Computed values

When trigonal Al8LaZn3 in P3m1 is calculated with DFT-PBEsol (remark: without LO-TO splitting), the highest-frequency Γ mode without LO–TO splitting is 444 cm⁻¹.
We ran DFT-PBEsol on monoclinic RhIn2Cu3O6 in C2/m and found that its electron effective mass is 0.59 mₑ.
When rhombohedral ordered Si0.5Ge0.5 in R-3m (under biaxial strain of +3% in the (11-20) plane) is calculated with DFT-r2SCAN (remark: without LO-TO splitting), the highest-frequency Γ mode without LO–TO splitting is 476 cm⁻¹. Experimentally, Si0.5Ge0.5 (diamond-type random alloy, Fd-3m) has a highest zone-centre phonon of 490 cm⁻¹ (film, 300 K, Raman scattering).
We ran DFT-r2SCAN on Cu3Ga2Al in P4/mmm (on the lattice of Ni3Ga2Al) and found that its ρλ along the c-axis is 8.953 10⁻¹⁶ Ω m².
When CuAu-ordered AlCuSe2 in P-4m2 is calculated with DFT (LDA), the formation energy per atom is -0.5 eV per atom.
We ran DFT-r2SCAN on monoclinic AuAgNb10 in C2/m and found that its bulk modulus K is 179 GPa.
When TiIrAl5 in P4/mmm is calculated with DFT (LDA), the formation energy per atom is -0.5 eV per atom.
When Sr2ZnCd3Ga2Si2 in C2 is calculated with PET-OMat-S (machine-learned potential) (remark: without LO-TO splitting), the highest-frequency Γ mode without LO–TO splitting is 299 cm⁻¹.
When orthorhombic GaNi4Ti in Cmmm (lattice parameters set to ScNi4Ga values) is calculated with r2SCAN+SOC, the theoretical energy gap is 0.0 eV.
When CaLu2AlO in P4/mmm is calculated with HSE12s, the elastic stiffness c33 is 133.5 GPa, the elastic stiffness c44 is 59.98 GPa, the VRH Poisson's ratio is 0.201, the speed of sound (longitudinal, polycrystalline) is 4.621 km/s, the polycrystalline transverse sound velocity is 2.826 km/s and the θD^el is 340.0 K.
We ran r2SCAN+rVV10 on SnSe in Cmc21 and found that its formation energy per atom is -0.5 eV per atom. Measurements on SnSe (Pnma) find a formation enthalpy of -88.7 kJ/mol.
When hexagonal Zr2HfN3 in P-6m2 is calculated with DFT-r2SCAN, the mean atomic volume is 12 Å³/atom.